Computed values

With PBE+D3, we obtain for Sn6C5 in C2/m a theoretical bandgap energy of 0.00 eV.
Calculations on BaMgS2 in R-3m with revPBE yield a theoretical bandgap energy of 2.22 eV.
Calculations on Au2ZnSiSe4 in I-4 with PBEsol (remark: without LO-TO splitting) yield a highest optical phonon frequency at Γ of 369 1/cm.
Calculations on ordered In0.5Ga0.5N in R3m with TASK yield a theoretical Eg (direct) of 0.854 eV. In experiments on In0.5Ga0.5N (alloy, wurtzite, P63mc), the band gap is 1.75 eV (film, 295 K, optical absorption).
Calculations on NaLi2H3 in P-3m1 (under uniaxial strain of +1% in the [11-20] direction) with PBEsol (remark: without LO-TO splitting) yield a highest optical phonon frequency at Γ of 997 1/cm.
Calculations on TiSi6C7 in R3m with GFN1-xTB (tight binding) yield a theoretical Eg (direct) of 0.838 eV.
Calculations on ordered In0.4Al0.6N in R-3m (biaxially strained by -1.2% in the (0001) plane) with PBE (remark: doubtful) yield a conduction-band effective mass of 0.36 m₀.
Calculations on LaScAl2O6 in Imm2 with PBE yield a theoretical Eg (direct) of 3.698 eV.
Calculations on PbZnTe2 in P3m1 with r²SCAN+rVV10 yield a theoretical Eg (direct) of 1.428 eV.
Calculations on In7P5As2 in R3m with PBE yield a V/N of 27.8 Å^3/atom.
With PBE, we obtain for BaNi4Sb6 in C2/c a ΔHf of -0.29 eV per atom.
With PBEsol+U, we obtain for Ba3Ti2SnO9 in Cmmm (at 5 GPa) a directional harmonic mean hole mass ⟨1/mh*⟩⁻¹ of 1.121 m₀.
Calculations on NbMoS3Se in P3m1 (+1% [1-100] uniaxial strain, lateral dimensions fixed) with PBE+D3(BJ) yield a theoretical bandgap energy of 0.00 eV.
Calculations on wurtzite silicon carbide with GFN1-xTB (tight binding) yield a C44 of 107.4 GPa, a νH of 0.231, a HV (empirical estimate) of 20.07 GPa, a longitudinal sound speed in the polycrystalline material of 11.37 km s⁻¹, a S-wave velocity of the polycrystalline material of 6.721 km s⁻¹ and a Debye temperature derived from elastic moduli of 987.4 K. Measurements on SiC (3C, F-43m) find a Debye temperature of 1200 K (300 K). Measurements on SiC (alpha, P63mc) find a Knoop hardness of 2480 kgf/mm² (abrasive grade, about 98% SiC). Measurements on SiC (phase not stated) find a Poisson's ratio of 0.14 (ceramic grade SiC-2), a longitudinal speed of sound of 12.2 km/s (ceramic, average over several tests, plate impact tests) and a transverse speed of sound of 7485 m/s, or 7.485 km/s (ceramic).
Calculations on Ni6SbTe2 in I4mm (biaxially strained by +2% in the (110) plane) with LDA yield a unit cell dimension a of 3.731 Å, a lattice constant c of 19.05 Å, a density of 9.141 g/cm³, an average nearest-neighbor distance of 2.515 Å, a shortest bond length from Te to its first coordination sphere of 2.465 Å and a distance from Te to its farthest first-shell neighbor of 2.696 Å.
Calculations on SbTe in Fm-3m (input structure in space group R-3m) with PBE+D3(BJ) yield a V/N of 30.3 Å^3/atom.